- LaSeCl in F-43m: PBEsol (remark: without LO-TO splitting) maximum zone-center phonon frequency (no LO-TO splitting) 178 cm^-1
- Sr4ZnO5 in I4: PBEsol (remark: without LO-TO splitting) maximum zone-center phonon frequency (no LO-TO splitting) 415 cm^-1
- InGa6P7 in Imm2: MACE-MPA-0 (machine-learned potential) (remark: without LO-TO splitting) maximum zone-center phonon frequency (no LO-TO splitting) 359 cm^-1
- Cu2SnSb in R-3m: BEEF-vdW (remark: without LO-TO splitting) maximum zone-center phonon frequency (no LO-TO splitting) 146 cm^-1
- NbMoN in P31m: PBEsol (remark: without LO-TO splitting) maximum zone-center phonon frequency (no LO-TO splitting) 642 cm^-1
- ordered Sn0.25Si0.375Ge0.375 in Pm: PBEsol (remark: without LO-TO splitting) maximum zone-center phonon frequency (no LO-TO splitting) 384 cm^-1
- Y2CuAl in P4/mmm: PBEsol (remark: without LO-TO splitting) maximum zone-center phonon frequency (no LO-TO splitting) 249 cm^-1
- Au3Ag2 in C2/m, -1.2% isotropic strain within the (001) plane: SevenNet-l3i5 (machine-learned potential) (remark: without LO-TO splitting) maximum zone-center phonon frequency (no LO-TO splitting) 143 cm^-1
- TiMo2Mn in F-43m: MACE-MPA-0 (machine-learned potential) (remark: without LO-TO splitting) maximum zone-center phonon frequency (no LO-TO splitting) 255 cm^-1
- Mo2Ga2C in P63/mmc: PBEsol (remark: without LO-TO splitting) maximum zone-center phonon frequency (no LO-TO splitting) 649 cm^-1
- Ag2CaPbCl6 in R3: PBEsol (remark: without LO-TO splitting) maximum zone-center phonon frequency (no LO-TO splitting) 229 cm^-1
- BaSrBi2O2S3 in Cm: r2SCAN (remark: without LO-TO splitting) maximum zone-center phonon frequency (no LO-TO splitting) 572 cm^-1
- CsNO3 in Pmmn, +2% (100) biaxial strain, out-of-plane dimension fixed: SOGGA (remark: without LO-TO splitting) maximum zone-center phonon frequency (no LO-TO splitting) 1421 cm^-1
- Li5CuO4 in C2/m, -1% isotropic strain within the (100) plane: r2SCAN (remark: without LO-TO splitting) maximum zone-center phonon frequency (no LO-TO splitting) 660 cm^-1
- VAu3 in I4/mmm: SevenNet-l3i5 (machine-learned potential) (remark: not the ground state; doubtful: it relaxed to a cell whose proportions differ from the given one's by over 8%; without LO-TO splitting) maximum zone-center phonon frequency (no LO-TO splitting) 168 cm^-1
- Tl2PbGeBr6 in R3: r2SCAN (remark: without LO-TO splitting) maximum zone-center phonon frequency (no LO-TO splitting) 175 cm^-1
- AlGa3N4 in Pmm2: HSE06 (remark: without LO-TO splitting) maximum zone-center phonon frequency (no LO-TO splitting) 739 cm^-1
- SrO in P63mc: PBEsol (remark: without LO-TO splitting) maximum zone-center phonon frequency (no LO-TO splitting) 444 cm^-1 [measured: SrO (Fm-3m): highest zone-centre phonon 224.2 cm⁻¹ (TO mode)]
- CsMgAgTe2 in I-4m2: PBEsol (remark: without LO-TO splitting) maximum zone-center phonon frequency (no LO-TO splitting) 252 cm^-1
- AgInAt4 in I-4: r2SCAN (remark: without LO-TO splitting) maximum zone-center phonon frequency (no LO-TO splitting) 152 cm^-1
- Hf2TiTaN in P4/mmm: SevenNet-0 (machine-learned potential) (remark: without LO-TO splitting) maximum zone-center phonon frequency (no LO-TO splitting) 390 cm^-1
- AuAgIn in F-43m: PET-OMat-S (machine-learned potential) (remark: without LO-TO splitting) maximum zone-center phonon frequency (no LO-TO splitting) 123 cm^-1
- Nb3Mo5 in Im-3m: LDA (remark: without LO-TO splitting) maximum zone-center phonon frequency (no LO-TO splitting) 267 cm^-1
- AuF2 in Cmce, -1% uniaxial strain parallel to [001]: HSE06+D3(BJ) (remark: without LO-TO splitting) maximum zone-center phonon frequency (no LO-TO splitting) 511 cm^-1